Computed values

Task: estimate the BLYP result for A15 Mo₃Ga in No. 223.
Answer: energy of formation -0.1 eV/atom
Measurements on it find a formation enthalpy of -66.4 kJ/mol (powder, high-temperature direct synthesis calorimetry).

Task: estimate the AM05 result for kagome Fe3Sn2 in R-3m.
Answer: volume 15 Å³/atom